Calculated properties

## SrOF (C2/m)
HSE06 results
computed VBM–CBM gap: 5.43 eV

## Ga<sub>2</sub>InAsSb<sub>2</sub> (Cm, no. 8)
HSE06 results
computed VBM–CBM gap: 0.31 eV

## wurtzite CdS, -1% axial strain in the [0001] direction
LDA results
computed VBM–CBM gap: 0.92 eV
experiment: unstrained CdS (P63mc): band gap = 2.42 eV (bulk)

## KLaO2 (R-3m), at 2.5 GPa
PBE0@PBE results
computed VBM–CBM gap: 6.11 eV

## BaTa2As2O11 (R-3m), +2.4% biaxial strain in the (11-20) plane
r2SCAN+SOC results
computed VBM–CBM gap: 3.17 eV

## Zn<sub>2</sub>BeHg<sub>2</sub>MgS<sub>6</sub> (Cm, no. 8)
GW (G₀W₀@r2SCAN) results
computed VBM–CBM gap: 2.40 eV

## Ti<sub>2</sub>VSe<sub>4</sub>Te<sub>2</sub> (C2/m, no. 12)
HSE06 results
computed VBM–CBM gap: 0.00 eV

## 10H-SiC (P3m1, no. 156), -0.5% equibiaxial strain in (10-10)
HSE06 results
computed VBM–CBM gap: 2.87 eV
experiment: unstrained SiC (4H, P63mc): band gap = 3.27 eV (298 K)

## Ta2Ir (I4/mcm)
HSEsol results
computed VBM–CBM gap: 0.00 eV

## HfSrO<sub>3</sub> (R-3c, no. 167)
HSE06 results
computed VBM–CBM gap: 5.78 eV
experiment: HfSrO3 (cubic perovskite, Pm-3m): band gap = 6.1 eV

## RuV<sub>2</sub>Ti (F-43m, no. 216)
HISS results
computed VBM–CBM gap: 0.00 eV

## Al<sub>3</sub>InP<sub>3</sub>As (P3m1, no. 156)
r2SCAN+D3(BJ) results
computed VBM–CBM gap: 1.75 eV

## ordered AlP<sub>0.5</sub>As<sub>0.5</sub> (P-4m2, no. 115), under 8 GPa
HSE06 results
computed VBM–CBM gap: 1.76 eV

## B<sub>3</sub>As<sub>2</sub>Sb (Imm2, no. 44)
revTPSS results
computed VBM–CBM gap: 0.71 eV

## BiSb3In4O12 (Pm)
r²SCAN results
computed VBM–CBM gap: 2.33 eV

## Al<sub>2</sub>PtV (P4/mmm, no. 123)
HSE06 results
computed VBM–CBM gap: 0.00 eV

## NiCo<sub>3</sub>GeSi<sub>3</sub> (R3, no. 146)
LDA results
computed VBM–CBM gap: 0.00 eV

## Ga<sub>2</sub>YLaSi<sub>2</sub> (P-3m1, no. 164)
HSE06 results
computed VBM–CBM gap: 0.00 eV

## NiB (Cmcm), -3% uniaxial strain along [010]
HISS results
computed VBM–CBM gap: 0.00 eV
experiment: unstrained NiB (Cmcm): band gap = 0 eV (metallic, no gap)

## BeKN (Cmce, no. 64)
MGGAC results
computed VBM–CBM gap: 2.26 eV

## AlGaAsSb (Pmm2, no. 25)
r2SCAN50 results
computed VBM–CBM gap: 2.88 eV

## GaAlO3 (R-3)
B1WC results
computed VBM–CBM gap: 5.72 eV
experiment: GaAlO3 (alloy, R-3c): band gap = 6.45 eV (film, XPS energy-loss onset)

## alpha-rhombohedral B, -2.4% equibiaxial strain in (0001)
HISS results
computed VBM–CBM gap: 1.78 eV
experiment: unstrained B (phase not stated): band gap = 1.55 eV (298 K)

## InTlNa<sub>2</sub>Cl<sub>4</sub> (P2/m, no. 10), lattice parameters set to Na<sub>2</sub>TlInBr<sub>4</sub> values
revM06 results
computed VBM–CBM gap: 5.05 eV